First-principles data

[HSE06] Bi16MoSb15Te48 in Cm, monoclinic: computed band gap = 0.63 eV
[HSE06] In2WO6 in P321: computed band gap = 4.23 eV
[HSE06] Ca4Hf3O10 in Pbca: computed band gap = 6.20 eV
[HSE06] barium manganese tin germanide (Ba9MnSn9Ge8) in R3m, rhombohedral: computed band gap = 0.15 eV
[r2SCAN] chromium germanium carbide MAX phase: computed band gap = 0.00 eV; vs experimental value: band gap = 0 eV (Cr2AlC type, a metal, no gap)
[r²SCAN+rVV10] Sc2CCl2 in R-3m, rhombohedral: computed band gap = 1.12 eV
[r²SCANh] Ca8PtGe15O40 in C2: computed band gap = 4.14 eV
[r2SCAN] LaLuB2O6 in P21/c: computed band gap = 5.79 eV
[DD-RSH-CAM with spin-orbit coupling] Cd2As2Te in P222_1, orthorhombic: computed band gap = 1.44 eV
[HSE06] lead cadmium sulfide (PbCd2S3) in Pmn2_1, orthorhombic: computed band gap = 2.58 eV
[HSE06] strontium platinum titanium oxide (Sr3PtTi2O9) in P-3c1, trigonal: computed band gap = 3.45 eV
[r2SCAN] rubidium iodate (RbIO3) in R3m, rhombohedral: computed band gap = 3.23 eV; vs experimental value: optical gap = 4.0 eV (at an unstated temperature)